First-principles data

| Crystal | Space group | System | Method | Remark | Result | experiment |
|---|---|---|---|---|---|---|
| tetragonal TlCrF<sub>3</sub> | I4/mcm | - | r2SCANh | - | maximum on-site magnetic moment 3.09 Bohr magnetons; saturation magnetisation μ_0M_s 0.00 T; energy of the lowest non-ferromagnetic order relative to the ferromagnetic state -7 meV per magnetic atom | - |
| tetragonal CaLaAu<sub>2</sub>Pb<sub>2</sub> | P-4m2 | - | r²SCAN | - | width of the energy window containing the central 80% of the filled gold d-orbital weight 0.92 eV | - |
| monoclinic Sr<sub>2</sub>Lu<sub>6</sub>O<sub>11</sub> | C2/m | - | r²SCAN | - | mass density 8.79 g/cc; energy relative to the most stable decomposition products 36 meV atom⁻¹; cohesive energy of the solid 6.86 eV per atom | - |
| monoclinic Ba<sub>2</sub>MnIF<sub>5</sub> | C2/m | - | HSE06 | - | calculated energy band gap 5.19 eV | - |
| monoclinic Ca<sub>3</sub>RhO<sub>6</sub> | P2<sub>1</sub>/c | - | r²SCAN | - | E<sub>f</sub> -2.23 eV per atom | - |
| Lu3Zn2P3S2 | R3m | - | r2SCAN+rVV10 | - | B<sub>0</sub> 88 GPa | - |
| tetragonal Ca<sub>2</sub>BN<sub>2</sub>(N<sub>3</sub>) | P4/mmm | - | r²SCAN | - | magnetic moment per atom 0.00 μB/atom | - |
| siderite (ferrous carbonate) | R-3c | - | PBE | - | volume per atom 9.9 Å³ per atom | volume = 9.75 Å³/atom (diffraction) |
| rhombohedral Sr<sub>3</sub>Ho<sub>2</sub>O<sub>6</sub> | R-3c | - | HSE06 | 4f levels left out | calculated direct gap E<sub>g</sub>^dir 5.13 eV | - |
| RbCuFe2O4 | P21 | - | r²SCAN | - | maximum on-site magnetic moment 3.45 Bohr magnetons; saturation magnetisation μ_0M_s 0.00 T; energy of the lowest non-ferromagnetic order relative to the ferromagnetic state -459 meV per magnetic atom | - |
| Lu2AuO2Br3 | P21/m | - | r²SCAN | - | mass density 7.82 g/cc; cohesive energy of the solid 5.01 eV per atom | - |
| monoclinic Ac<sub>2</sub>CoMnO<sub>6</sub> | C2/m | - | HSE06 | - | HSE06 band gap 2.11 eV | - |
| hexagonal iron trifluoride | P6/mmm | - | r2SCAN+U | - | noncollinear (NCL) energy gain ΔE vs. the lowest collinear (CL) state 8.3 meV per magnetic atom; stabilisation energy of non-collinear magnetic order at fixed crystal structure 8.8 meV per magnetic atom; stabilisation energy of non-coplanar magnetic order with respect to the lowest-energy planar or collinear order 0.0 meV per magnetic atom; energy gain ΔE of the lowest spin order identified, collinear or noncollinear, vs. the candidate's own order 8.3 meV per magnetic atom; relative spin angle θ for the closest neighbors that are not collinear 120 deg; net moment per magnetic atom from an unconstrained noncollinear calculation 0.00 Bohr magnetons | - |
| rhombohedral Sr<sub>2</sub>PCl | R-3m | - | evGW0 from PBE | - | smallest direct gap from eigenvalue self-consistent GW0 2.86 eV | - |
| orthorhombic CaLuNiGe<sub>3</sub> | Cmmm | - | r²SCAN | - | E<sub>f</sub> -0.66 eV per atom | - |
| trigonal LiAg<sub>5</sub>I<sub>6</sub> | P3m1 | - | r2SCAN+rVV10 | - | calculated energy band gap 2.05 eV | - |
| hexagonal K<sub>2</sub>NaSb | P6<sub>3</sub>/mmc | - | BEEF-vdW | - | magnetic moment per atom 0.00 μB/atom | - |
| orthorhombic VWRe<sub>2</sub>B<sub>4</sub> | Pmm2 | - | r²SCAN | - | mass density 13.74 g/cc; cohesive energy of the solid 6.97 eV per atom; electronic density of states at the Fermi level N(E<sub>F</sub>) 0.36 per eV per atom | - |
| tetragonal zinc metavanadate | I4/mmm | - | r²SCAN | - | mass density 1.80 g/cc; energy relative to the most stable decomposition products 27 meV atom⁻¹; cohesive energy of the solid 5.40 eV per atom | ZnV2O6 (C2): density = 4.38 g/cm³ (single crystal, X-ray density) |
| monoclinic Y<sub>2</sub>MgGeO<sub>6</sub> | P2<sub>1</sub>/c | - | G₀W₀@r2SCAN, before the exciton | - | calculated G0W0 band gap without excitonic effects 7.47 eV | - |
| tetragonal LuLF | I4<sub>1</sub>/a | - | r²SCAN | - | magnetic moment per atom 0.00 μB/atom | - |
| monoclinic Li<sub>2</sub>NiTcO<sub>4</sub> | P2/m | - | r2SCAN+U | - | calculated direct gap E<sub>g</sub>^dir 1.47 eV | - |
| rhombohedral K<sub>2</sub>SrSnI<sub>6</sub> | R3 | - | r²SCAN | - | mass density 3.64 g/cc; energy relative to the most stable decomposition products 15 meV atom⁻¹; cohesive energy of the solid 2.85 eV per atom | - |
| tetragonal KMnOF<sub>2</sub> | I4/mcm | - | r²SCAN | - | mass density 3.84 g/cc; energy relative to the most stable decomposition products 59 meV atom⁻¹; cohesive energy of the solid 4.38 eV per atom | - |
| orthorhombic zirconium oxide sulfide | Pmmn | - | PBE | - | volume per atom 21.4 Å³ per atom | ZrOS (P213): volume = 15.40 Å³/atom (diffraction) |
| AgAsTeO6 | Imma | - | HSE06 | - | calculated direct gap E<sub>g</sub>^dir 0.87 eV | - |
| trigonal Cr<sub>2</sub>WO<sub>6</sub> | P-31m | - | HSE06 | - | calculated energy band gap 2.91 eV | - |
| monoclinic BeBO<sub>2</sub>Br | P2<sub>1</sub> | - | HSE06 | - | calculated direct gap E<sub>g</sub>^dir 4.42 eV | - |
| monoclinic Hg<sub>2</sub>CdO<sub>2</sub> | C2/m | - | r²SCAN | - | mass density 10.53 g/cc; energy relative to the most stable decomposition products 18 meV atom⁻¹; cohesive energy of the solid 2.20 eV per atom | - |
| monoclinic SiB<sub>2</sub>O<sub>5</sub> | C2 | - | PBE | - | mass density 1.16 g/cc; energy relative to the most stable decomposition products 7 meV atom⁻¹; cohesive energy of the solid 6.60 eV per atom | - |
| CsAsF6 | R-3m | - | r2SCAN+rVV10 | - | magnetic moment per atom 0.00 μB/atom | - |
| cubic MnCo | Pm-3m | transition: Curie | PBE linear response, Monte Carlo | - | T<sub>C</sub> (linear response) 784 K | - |